First-principles data

r²SCAN+rVV10 run on MgRuSn4 (I4/mcm, #140) finished: ΔE_f = -0.2 eV atom⁻¹
optB86b-vdW run on ScCuSn (P63mc) finished: magnetic moment = 0.0 μB per atom
r²SCAN+U run on β′-MoO3 (P21/c) finished: ΔE_f = -1.9 eV atom⁻¹ [measured: MoO3 (molybdite, Pnma): formation enthalpy = -745.2 kJ/mol, or -1.931 eV/atom (298 K)]
r²SCAN+D4 run on H3PO (R3m, #160) finished: magnetic moment = 0.0 μB per atom
r²SCAN run on TlAgS (Cmcm, #63) finished: volume per atom = 26 Å³/atom
r²SCAN run on Mn5As2Se2 (P-4m2, #115) finished: volume per atom = 22 Å³/atom
AFQMC on cohesion (against r²SCAN) run on indium(I) bromide (P4mm, #99) finished: cohesive energy correction ΔE_coh from AFQMC = 0.17 eV atom⁻¹
PBE run on GdPt7 (Fm-3m) finished: volume per atom = 17 Å³/atom
r²SCAN run on BaMg3SiN4 (P-1, #2) finished: bulk modulus = 101 GPa
r²SCAN run on CdMn3Te4 (P-4m2, #115) finished: magnetic moment = 0.0 μB per atom
r²SCAN+U run on CrNbO4 (I41md) finished: mass per unit volume = 5.31 g/cm^3
r²SCAN+D4 run on antimony telluroiodide (P-4m2, #115) finished: ΔE_f = -0.2 eV atom⁻¹ [measured: SbTeI (C2/m): formation enthalpy = -55.9 kJ/mol (at 298 K, by electromotive force measurements)]
r²SCAN+U run on CrOsO4 (Pnc2, #30) finished: mass per unit volume = 8.26 g/cm^3
r²SCAN run on U4TiC3 (R-3m, #166) (remark: the magnetic order is undecided) finished: maximum local moment m_max = 0.49 μB, μ_0M = 0.20 T, abs(P(E_F)) = 42 %, min(E_non-FM) − E_FM = 0.0 meV per magnetic atom
PBE run on ScCo4B4 (P42/nmc, #137) finished: ΔE_f = -0.5 eV atom⁻¹
r²SCAN+U run on MnHfO3 (R-3) finished: magnetic moment = 0.0 μB per atom
r²SCAN+U run on BaMnTc2O6 (P42mc) finished: mass per unit volume = 6.66 g/cm^3
HSE06 run on Ba2MgWN4 (I-4, #82) finished: volume per atom = 18 Å³/atom
r²SCAN run on RaBaReO4 (I4mm, #107) finished: volume per atom = 16 Å³/atom
r²SCAN run on Co8H (Fm-3m, #225) finished: maximum local moment m_max = 2.05 μB, μ_0M = 1.90 T, abs(P(E_F)) = 67 %, min(E_non-FM) − E_FM = 107.6 meV per magnetic atom
r²SCAN run on BaAl2GeSi (I4mm, #107) finished: ΔE_f = -0.4 eV atom⁻¹
r²SCAN+rVV10 run on HfVBr6 (P-31m) finished: volume per atom = 30 Å³/atom
r²SCAN+rVV10 run on AgTaCl7 (P21/m, #11) finished: ΔE_f = -1.3 eV atom⁻¹
HSE06 run on thulium oxyselenide (P-3m1, #164) (remark: 4f levels left out) finished: computed minimum direct band gap = 3.18 eV
r²SCAN+rVV10 run on Rb2Tl2Se5 (C2/c) finished: first-step O2 uptake by mass = 4.9 %
r²SCAN+U run on Mg2NiCo2O5 (I4/mmm, #139) finished: volume per atom = 9 Å³/atom
HSE06 run on BaCaIrH5 (P4/nmm) finished: computed minimum direct band gap = 1.22 eV
r²SCAN run on B2 strontium oxide finished: magnetic moment = 0.0 μB per atom
r²SCAN+rVV10 run on Au2ReCl6 (P21/c, #14) finished: volume per atom = 25 Å³/atom
HSE06 run on SrLu2O4 (Pnma) finished: computed minimum direct band gap = 5.32 eV, mass per unit volume = 8.50 g/cm^3, formation energy with respect to competing phases = -13 meV per atom
r²SCAN run on YCr2Ge2 (I4/mmm, #139) finished: maximum local moment m_max = 3.11 μB, μ_0M = 0.00 T, abs(P(E_F)) = 0.0 %, min(E_non-FM) − E_FM = -297 meV per magnetic atom
G0W0@r²SCAN (with r²SCAN's spin-orbit coupling added) run on KIBr2 (Pnma, #62) finished: computed smallest direct gap from G0W0 with spin-orbit coupling = 3.80 eV, computed ΔE_g (direct minus fundamental, SOC-corrected G0W0) = 0.00 eV